orthorhombic perovskite ScCrO3 / r²SCAN+rVV10 / site magnetic moment (max.) 2.31 Bohr magnetons / spontaneous magnetization 0.00 T / E(lowest non-FM order) − E(FM) -23 meV per magnetic atom; vs measured: ordered moment = 2.7 μB (for Cr, at 1.5 K, by neutron diffraction, on a powder)
Fe2O3 [C2, no. 5] / HSE06 / bandgap calculated with the HSE06 hybrid functional 2.75 eV; vs measured: Fe2O3 (hematite, R-3c): band gap = 2.2 eV (direct)
YTh2SiN5 [Ccce, no. 68] / G₀W₀@r²SCAN / calculated smallest vertical QP gap minus fundamental QP gap (G₀W₀ without e–h interaction) 0.00 eV
griceite (LiF) / a fit to the RPA's screening (on r²SCAN's bands) / screening wave vector 1.51 Å⁻¹
Hg3AlAsTe3 [R3m, no. 160] / HSE06 / calculated smallest valence-to-conduction band separation at the same k-point 0.56 eV
Na2MnSe4 [I-42d] / r2SCAN / formation enthalpy -0.8 eV per atom
NaH2AsO4 [Cc, no. 9] / r²SCAN+rVV10 / volume 10 Å3/atom
Li2Ca3 [R-3m] / PBE+D3 / volume 32 Å3/atom